α-Cd3P2: theory against experiment

Lattice constant a: calculated: PBE 8.861 Å; r2SCAN-L 8.828 Å; vdW-DF2 9.153 Å; RPBE 8.979 Å; LDA 8.601 Å; HSE06 8.798 Å; r2SCANh 8.777 Å; PBEsol 8.701 Å; OFR2 8.734 Å; BLYP 9.074 Å; BEEF-vdW 8.922 Å; PBE0 8.79 Å; r2SCAN+rVV10 8.747 Å; r2SCAN 8.788 Å | expt.: 8.746 Å (tetragonal); 8.75 Å (tetragonal); 8.76 Å (Zn3P2 type); 8.763 Å
Bulk modulus: calculated: r2SCAN+rVV10 63 GPa; r2SCAN 60 GPa | expt.: 64.7 GPa (powder, 295 K, synchrotron X-ray diffraction in a diamond-anvil cell)
Lattice constant c: calculated: BEEF-vdW 12.54 Å; HSE06 12.36 Å; r2SCAN+D4 12.28 Å; LDA 12.09 Å; PBEsol 12.22 Å; optB88-vdW 12.43 Å; PBE 12.45 Å; B3LYP 12.64 Å; HSEsol 12.21 Å; r2SCAN 12.31 Å; revPBE 12.58 Å; SCAN 12.29 Å; PBE0 12.35 Å; BLYP 12.84 Å | expt.: 12.31 Å (tetragonal); 12.267 Å (diffraction); 12.28 Å (tetragonal Zn3P2 type)
Density: calculated: PBEsol 5.704 g/cm³; r2SCAN 5.56 g/cm³; r2SCAN+rVV10 5.65 g/cm³ | expt.: 5.6 g/cm³ (300 K, X-ray)
Young's modulus: calculated: r2SCAN+rVV10 64 GPa; r2SCAN 64 GPa | expt.: 60.5 GPa (polycrystal, ultrasonic wave velocities)
Band gap: calculated: PBE 0.00 eV; HSE06+D3 0.79 eV; mTASK, on the r2SCAN structure 1.25 eV; r2SCAN 0.38 eV; LDA 0.00 eV; SCAN 0.31 eV; PBE0 1.27 eV; PBEsol 0.00 eV; LAK 0.60 eV; HSE06 0.67 eV; DD-RSH-CAM with spin-orbit coupling, on the r2SCAN structure 0.58 eV; revPBE+D3 0.16 eV; vdW-DF3-opt2 0.00 eV; vdW-DF-cx 0.00 eV | expt.: 0.55 eV (tetragonal, low (cryogenic) temperature); 0.53 eV (300 K); 0.5 eV (tetragonal, approximate value); 0.56 eV (tetragonal, low temperature, from Kane-model analysis, optical measurements)